DFT results

Task: estimate the HSE06@PBE result for an isolated sheet of As<sub>4</sub>P<sub>3</sub>Br<sub>3</sub> (Cm) (2 ML).
Answer: calculated direct gap E<sub>g</sub>,dir 1.216 eV

In experiments on Fe2B (I4/mcm), the ordered moment is 1.9 μB (tetragonal CuAl2-type, for Fe).
Q: What does r2SCAN meta-GGA give for Fe<sub>2</sub>B (I4/mcm)?
A: The D(E) averaged from about 0.2 eV below to about 0.2 eV above E<sub>F</sub> is 0.489 states/eV per atom, the spin polarization P close to the Fermi level is -36.67 % and the highest spin moment of any atom is 2.377 μ_B.

Q: What does DFT-LDA give for CrTiN<sub>2</sub> (P4/mmm)?
A: The D(E) averaged from about 0.2 eV below to about 0.2 eV above E<sub>F</sub> is 0.490 states/eV per atom, the mean Fermi velocity ⟨v<sub>F</sub>⟩ is 4.270 10⁵ m/s, the spin polarization P close to the Fermi level is 20.54 % and the highest spin moment of any atom is 2.111 μ_B.

Q: What does rev-vdW-DF2 give for an isolated sheet of 2H-SnS<sub>2</sub> (4 ML)?
A: The energy of cleavage is 0.30 J/m².

Q: What does r2SCAN meta-GGA give for an ordered Ta<sub>0.5</sub>Nb<sub>0.5</sub>WO<sub>4</sub>(010) slab (Cmm2) (thickness t = 3.5 Å) (remark: doubtful: it includes the strain energy of another functional's geometry)?
A: The surface energy per unit area is 1.29 J/m².

In experiments on Cu (Fm-3m), the work function is 4.48 eV.
Task: estimate the PBEsol+D3(BJ) result for a hcp Cu(10-11) slab (thickness t = 3.9 Å).
Answer: WF 4.82 eV

Q: What does DFT (PBE) give for an In<sub>2</sub>NP(11-20) slab (P3m1) (thickness t = 3.9 Å)?
A: The VBM depth below vacuum is 5.33 eV.

Q: What does DFT (PBEsol) give for the point defect N<sub>C</sub> (next to 6 Nb) in ZrNb<sub>3</sub>C<sub>4</sub> (R-3m) (sublattice concentration 1/16)?
A: The substitutional energy is -1.33 eV.

Q: What does DFT (PBEsol) give for GaAlSb2 (R3m)?
A: The volume is 29.0 Å3/atom.

Task: estimate the DFT (PBEsol) result for SnGeSi<sub>4</sub>O<sub>12</sub> (C222).
Answer: volume 15.4 Å3/atom

Task: estimate the SevenNet-l3i5+D3(BJ) (machine-learned potential) result for SbAsP<sub>2</sub> (P1).
Answer: volume 20.9 Å3/atom

Task: estimate the DFT-LDA result for an isolated sheet of HfTaSe<sub>2</sub>Te<sub>2</sub> (Pm) (3 ML) (remark: doubtful).
Answer: WF 5.11 eV

Task: estimate the PET-OMat-S (machine-learned potential) result for the neutral point defect Ga<sub>Sc</sub> in GaScO<sub>3</sub> (R32) (40-atom cell, chemical potentials of the pure elements).
Answer: formation enthalpy 4.20 eV

Q: What does r2SCAN meta-GGA give for the (010) surface of Ta2O5 (Cmmm) (6.6 Å film)?
A: The surface energy per unit area is 0.82 J/m².

Q: What does DFT (PBEsol) give for an ε-Ag<sub>3</sub>Sn(100) slab (thickness t = 9.8 Å)?
A: The D(E) averaged from about 0.2 eV below to about 0.2 eV above E<sub>F</sub> is 0.278 states/eV per atom.

Task: estimate the DFT (PBEsol) result for the neutral point defect V<sub>Ge</sub> (site 3 of 4) in ordered Sn<sub>0.375</sub>Ge<sub>0.625</sub> (Amm2) (32-atom supercell, Ge-rich conditions) (remark: doubtful: it includes the strain energy of another functional's geometry).
Answer: formation enthalpy 1.85 eV